Simulation summary

AK13 gives Ruddlesden–Popper Sr3Ti2O7 a mean electronic relative permittivity of 4.867, a long-wavelength refractive index (mean over directions) of 2.206 and a birefringence (extraordinary less ordinary index) of -0.050. Experimentally, it has an electronic permittivity of 4.7 (powder, infrared reflectivity fit).
PET-OMat-S (machine-learned potential) gives Mg2Pd [P-3m1, No. 164] a shear modulus (Hill average) of 23.91 GPa, a Young's modulus (Hill average) of 63.68 GPa, an elastic constant C11 of 108.5 GPa, an elastic constant C12 of 58.05 GPa, an elastic constant C13 of 29.57 GPa and an elastic constant C33 of 118.0 GPa.
PET-OMAD-S (machine-learned potential) predicts that Mg2STe [R-3m, No. 166] has a volume of 21.4 Å³/atom.
PBEsol+D3(BJ) predicts that SrAg5 [F-43m] (on the lattice of CaAg5) has a density of states within about 0.2 eV of the Fermi level of 0.490 states/eV per atom.
PET-OMat-S (machine-learned potential) gives Nb3Se2 [R-3m, No. 166] a volume of 19.0 Å³/atom.
r²SCAN-L predicts that Pd3CuIn2 [P4/mmm, No. 123] has a volume of 16.4 Å³/atom.
LDA predicts that Cu3SbTe4 [I-42m, No. 121] (remark: without LO-TO splitting) has a highest zone-center phonon frequency of 204 cm-1.
M06-SX gives B2PSb [R3m, No. 160] ([11-20] axis strained by +2%, remaining dimensions unchanged) a calculated band gap of 0.75 eV.
r2SCAN predicts that Sc4Nb4SnGe3 [I4mm, No. 107] has a density of states within about 0.4 eV of the Fermi level of 0.728 states/eV per atom and a highest zone-centre vibration of the computed cell of 263.1 cm⁻¹.
MACE-MPA-0 (machine-learned potential) predicts that Ga2PSb [R3m, No. 160] (remark: without LO-TO splitting) has a highest zone-center phonon frequency of 353 cm-1.
r2SCAN predicts that B5Bi2As2Sb [R3m, No. 160] has a volume of 17.3 Å³/atom.
PBEsol predicts that In3Tl3AlAs7 [R3m] has a density of 6.340 g/cm³, a mean distance to the nearest neighbour of 2.613 Å, a lattice constant a of 4.305 Å, a lattice constant c of 73.87 Å and a mean distance from the Tl site to its 4 nearest neighbours of 2.670 Å.
r²SCAN+D3(BJ) gives ZrVI6 [P-31m, No. 162] (P = 8 GPa) (remark: not the ground state) a largest spin moment on one atom of 2.531 μB.
r²SCAN+SOC gives In3Ga3Sb2P4 [Cm] (remark: doubtful: it includes the strain energy of another functional's geometry) an energy of mixing from InGaP2 and InGaSb2 in the Cm structure of 47.55 meV/atom.
PBEsol predicts that Ga2BAs2Sb [Imm2] has a bulk modulus of 78 GPa.
PBEsol predicts that HfPd2Cu [I4/mmm, No. 139] has a lowest optical phonon at the zone centre (negative if imaginary) of 139.1 cm⁻¹.
r2SCAN predicts that Na2ZnSnCl6 [R3, No. 146] (at the lattice parameters of Na2CdSnCl6) (remark: without LO-TO splitting) has a highest zone-center phonon frequency of 265 cm-1.
PET-OMat-S (machine-learned potential) gives Au2AgCuIn2 [P-4m2, No. 115] (remark: without LO-TO splitting) a highest zone-center phonon frequency of 150 cm-1.
HSE06+BSE gives ScSbGa2O6 [Pcc2, No. 27] a refractive index at 589 nm with excitons of 2.223.
LDA predicts that Ga2Al3As5 [Cm] (-1.6% uniaxial strain along [100]) has a volume of 22.1 Å³/atom.
SevenNet-l3i5 (machine-learned potential) predicts that Ga4CO4 [I-4, No. 82] has a volume of 13.5 Å³/atom.
WC gives K4IClBr2 [I-4, No. 82] a calculated band gap of 4.10 eV.
HSE06 predicts that In2Al3As3Bi2 [R3m, No. 160] (at the lattice parameters of In2Al3As3Sb2) has a calculated band gap of 0.00 eV.
PBEsol gives LiInTe2 [P-3m1, No. 164] (P = 4 GPa) (remark: without LO-TO splitting) a highest zone-center phonon frequency of 304 cm-1.